Benchmark for C38H40Cl6N6O2S2 (P-1)

### Volume
| source | value | notes |
|---|---|---|
| PET-OMAD-S+D3(BJ) (machine-learned potential) | 10.32 Å³/atom | calculated |
| rVV10 | 10.58 Å³/atom | calculated |
| expt. | 11.05 Å³/atom | 173 K, diffraction |